- ilmenite-type magnesium metagermanate in R$\bar{3}$: PBEsol calculated band-gap energy 3.92 eV [lab value: MgGeO3 (Pbca): optical gap 5.68 eV (polycrystal, 295 K, diffuse reflectance)]